Ta₄WMo₃N₈ [C2/m, No. 12], +0.75% biaxial strain in the (010) plane
functional: r2SCAN
volume: 10.5 Å³ per atom

Li₂BiAsF₁₂ [P1̄, No. 2]
functional: PBE
remark: doubtful
volume: 13.9 Å³ per atom

thallium tetrafluoroaluminate (TlAlF₄) [P4/mmm, No. 123]
functional: PET-MAD-S 1.6 (machine-learned potential)
volume: 13.9 Å³ per atom
measured: volume = 13.87 Å³/atom (diffraction)

chromium trioxide (CrO₃) [Ama2, No. 40]
functional: LDA
volume: 12.9 Å³ per atom
measured: volume = 14.71 Å³/atom (diffraction)

Mg2In2O5 [P63/mmc], -1% biaxial strain in the (11-20) plane
functional: PET-MAD-S 1.6 (machine-learned potential)
volume: 12.8 Å³ per atom

RuTiCN [P6₃mc, No. 186]
functional: r2SCAN
volume: 10.7 Å³ per atom

Ga₂Al₂NAs₃ [P4̄m2, No. 115]
functional: GFN1-xTB (tight binding)
volume: 19.6 Å³ per atom

In₂AlAs₂Sb [P3m1, No. 156], at 3 GPa
functional: rSCAN
volume: 27.2 Å³ per atom

Y₂Al₃N₅ [R3̄m, No. 166]
functional: AM05
volume: 10.7 Å³ per atom

Co₃PtSi₈ [Cmmm, No. 65], at 4 GPa
functional: GFN1-xTB (tight binding)
volume: 14.2 Å³ per atom

W₂MoSi₆ [Fmmm, No. 69], +1.6% uniaxial strain along [010]
functional: PBE
volume: 13.8 Å³ per atom

In₂Ga₂P₂SbAs [Pm, No. 6], Pm order with 46% unlike pairs
functional: PBEsol
volume: 25.4 Å³ per atom

PdPt₂Ni₃Si₆ [P4mm, No. 99]
functional: PBEsol
volume: 12.9 Å³ per atom

trigonal Te [P3121]
functional: r2SCAN+rVV10
volume: 34.4 Å³ per atom
measured: volume = 33.94 Å³/atom (diffraction)

aluminum vanadate (AlVO₄) [Cmmm, No. 65]
functional: MACE-MPA-0+D3(BJ) (machine-learned potential)
volume: 9.5 Å³ per atom

Ta₂S₅ [Cmmm, No. 65]
functional: MACE-MPA-0 (machine-learned potential)
volume: 24.8 Å³ per atom